At the optB88-vdW level, ordered Mg₀.₇₅Cd₀.₂₅Se [Cm] (remark: doubtful: it includes the strain energy of another functional's geometry) shows an energy of mixing from CdSe and MgSe in the P63mc structure of 1.991 meV/atom.

According to PBEsol, HfZr2O [Cmmm] has a lowest optical phonon at the zone centre (negative if imaginary) of 131.4 cm⁻¹, an electron-phonon coupling constant λ of 0.298 and an electrons' mean free path at 300 K of 7.687 nm.

At the PET-OMat-S (machine-learned potential) level, ordered Cd₀.₁₂₅Zn₀.₈₇₅S₀.₅Se₀.₅ [P3m1] shows a lowest optical phonon at the zone centre (negative if imaginary) of 25.60 cm⁻¹, a mean lattice thermal conductivity at 300 K of 5.459 W/(m K), a lattice thermal conductivity across the c axis at 300 K of 6.011 W/(m K), a lattice thermal conductivity along the c axis at 300 K of 4.356 W/(m K) and a mean lattice thermal conductivity at 300 K with a single isotope of each element of 5.632 W/(m K).

According to PBEsol, Ir1 La1 Zn1 [P-6m2] has an elastic constant C44 of 28.13 GPa.

At the HSE06 level, Cr1 Ga4 [Im-3m] (remark: doubtful) shows a density of states within about 0.4 eV of the Fermi level of 0.096 states/eV per atom.

At the N12-SX level, Al1 As1 P1 Tl1 [R3m] shows a calculated smallest direct gap of 0.985 eV.

According to LDA, C2 Ca2 La1 [R-3m] (remark: doubtful: it includes the strain energy of another functional's geometry) has a formation energy of 0.51 eV per atom.

At the PET-OMat-S (machine-learned potential) level, Ge2 Mo1 Ti3 [P-3m1] shows a volume of 15.5 Å³ per atom.

At the r2SCAN level, Mg1 Ni3 S4 [P-43m] (+1.5% shear, axes [001] and [110]) shows a lowest optical phonon at the zone centre (negative if imaginary) of 99.49 cm⁻¹.

At the HSE06+D3(BJ) level, S2 Se4 Ti1 Zr2 [P3m1] shows a volume of 21.8 Å³ per atom.

At the PBEsol level, CuAu2Zn [P4/mmm] shows a resistivity times mean free path, ρλ (in the basal plane) of 7.939 10⁻¹⁶ Ω m², a resistivity times mean free path, ρλ (along c) of 9.248 10⁻¹⁶ Ω m², a Poisson's ratio (Hill average) of 0.408, a longitudinal speed of sound in a polycrystal of 3.674 km/s, a transverse speed of sound in a polycrystal of 1.446 km/s and an elastic Debye temperature of 198.9 K.

According to r2SCAN, Ni5 Ti1 [Cmmm] has a lowest optical phonon at the zone centre (negative if imaginary) of 184.6 cm⁻¹.

According to vdW-DF, ordered BCl₀.₅Br₂.₅ [Pm] (external pressure of 2 GPa) has a volume of 28.1 Å³ per atom.

Experiment gives ZrO2 (P42/nmc) a volume of 11.13 Å³/atom (diffraction). According to r2SCAN, ZrO2 [P42/nmc] has a volume of 11.3 Å³ per atom.

According to HSE06, In2B5N4As3 [Cm] has a volume of 13.3 Å³ per atom.

According to r2SCAN, Be1 Cd1 O2 [Pmn2₁] has a calculated smallest direct gap of 1.862 eV.